Computed values

| Compound | Symmetry | Case | Functional | Remark | Result | lab value |
|---|---|---|---|---|---|---|
| hexagonal TbCuSn | P63mc | - | DFT (r2SCAN) | - | atomic volume 21.5 Å^3/atom | - |
| rhombohedral K2CeGa6 | R-3m | - | DFT (r2SCAN) | - | calculated VBM–CBM gap 0.00 eV | - |
| orthorhombic ThSbI | Pnma | spin-restricted | r²SCAN+rVV10 | - | E_f -0.95 eV/atom | - |
| Cs2PtO4 | I4/mmm | - | r²SCAN+rVV10 | - | atomic volume 24.4 Å^3/atom | - |
| RbSnCl3 | Pnma | - | the Wannier-Mott model (on r²SCAN's masses and permittivity) | by the Wannier-Mott model | calculated exciton binding energy included in the optical gap 0.10 eV | - |
| M'-YTaO4 | P2/c | - | the Bethe-Salpeter equation (on r²SCAN's bands) | - | lowest singlet exciton binding energy from the Bethe–Salpeter equation 1.298 eV; energy offset ΔE of the lowest optically bright exciton from the lowest singlet state 531 meV; offset above S_1 of the lowest singlet exciton that is not optically dark 0.000 meV; total oscillator strength per unit volume of the lowest-energy bright exciton 0.62 per nm³; oscillator strength of the first bright exciton along its strongest polarization direction 1.8 per nm³; singlet–triplet energy gap ΔE_ST 94.9 meV | - |
| triclinic SrCr(BO3)2 | P-1 | - | r²SCAN+U | - | atomic volume 11.0 Å^3/atom | - |
| RhPtAl2 | Fm-3m | - | DFT (r2SCAN) | - | magnetization M 0.00 Bohr magnetons per atom | - |
| monoclinic As2O3 | C2 | - | r²SCAN+rVV10 | - | atomic volume 17.9 Å^3/atom | As2O3 (P21/c): volume = 15.41 Å³/atom (diffraction) |
| orthorhombic Rb2Be2O3 | Cmce | - | r²SCAN+rVV10 | - | E_f -2.32 eV/atom | - |
| orthorhombic Sr2CaSnS4 | Pmn21 | - | DFT (r2SCAN) | - | E_f -1.94 eV/atom | - |
| orthorhombic BaRuO2N | Imma | - | DFT (r2SCAN) | - | volumetric mass density 7.34 g cm⁻³; energy above the convex hull of competing phases 189 meV/atom; cohesive energy 5.18 eV/atom; electronic density of states at the Fermi level N(E_F) 0.36 per eV per atom | - |
| tetragonal K2CrF4 | I4/mmm | - | r²SCAN+U | - | volumetric mass density 3.08 g cm⁻³; energy above the convex hull of competing phases 105 meV/atom | - |
| Cs3Au3Sb2 | R-3m | - | DFT (r2SCAN) | - | volumetric mass density 6.80 g cm⁻³; cohesive energy 2.76 eV/atom | - |
| orthorhombic MoCrCo2B6 | Amm2 | spin-restricted | DFT-PBE | - | K_0 302 GPa | - |
| tetragonal SrPtGe3 | I4mm | - | DFT (r2SCAN) | - | E_f -0.66 eV/atom | - |
| tetragonal La2RuSbSe | P4/nmm | - | DFT-PBE | - | atomic volume 26.7 Å^3/atom | - |
| orthorhombic RbAlCl4 | Pnma | - | DD-r²SCANH with spin-orbit coupling | - | minimum direct energy gap less the fundamental gap with the dielectric-dependent hybrid DD-r²SCANH 0.00 eV | - |
| tetragonal RbFeO2 | I-42d | - | DFT-PBE | - | E_f -1.50 eV/atom | - |
| Mn2TlAsTe | I4mm | transition: Néel | r²SCAN+rVV10 fit to orders | - | paramagnetic Curie temperature θ_p by total-energy mapping of magnetic orders -2120 K | - |
| Cd(OH)2 | P-3m1 | - | DFT (r2SCAN) | - | magnetization M 0.00 Bohr magnetons per atom | - |
| cubic FeIr4Al3 | Im-3m | - | DFT (r2SCAN) | - | magnetization M 0.00 Bohr magnetons per atom | - |
| tetragonal Li3CuMn2S4 | I-42m | - | DFT-PBE | - | magnetization M 0.00 Bohr magnetons per atom | - |
| Li4VO2F3 | C2/m | - | r²SCAN+U | - | maximum local magnetic moment 1.47 μ_B; saturation magnetisation μ_0M_s 0.00 T; ferromagnetic stabilization energy relative to the lowest competing magnetic order -54 meV per magnetic atom | - |
| orthorhombic ScFe6Be6 | Immm | - | DFT (r2SCAN) | - | E_f 0.08 eV/atom | - |
| hexagonal NaBaP | P-62m | gap: HSE06, wavelength: 589, thickness: 500 | r²SCAN+rVV10 with independent particles and HSE06's gap, where absorption reaches 1 per μm | - | optical absorption edge taken at α = 1 μm⁻¹ 1.67 eV | - |
| wurtzite-stannite Ag2HgSnSe4 | - | - | DFT (r2SCAN) | - | E_f -0.29 eV/atom | - |
| trigonal SrMnTeO6 | P312 | - | r²SCAN+U | - | magnetization M 0.00 Bohr magnetons per atom | - |
| Tl3CrO3 | P63/m | - | DFT (r2SCAN) | - | volumetric mass density 7.79 g cm⁻³; energy above the convex hull of competing phases 33 meV/atom; cohesive energy 3.87 eV/atom | - |
| monoclinic Li5GaS4 | P21/m | - | DFT (r2SCAN) | - | atomic volume 16.8 Å^3/atom | - |
| monoclinic TlYBr4 | P2/c | - | r²SCAN+rVV10 | - | atomic volume 34.7 Å^3/atom | - |
| tetragonal Mn2CoP2 | P-4m2 | - | DFT (r2SCAN) | - | maximum local magnetic moment 3.41 μ_B; saturation magnetisation μ_0M_s 0.00 T; abs(P(E_F)) 0.0 %; ferromagnetic stabilization energy relative to the lowest competing magnetic order -33 meV per magnetic atom | - |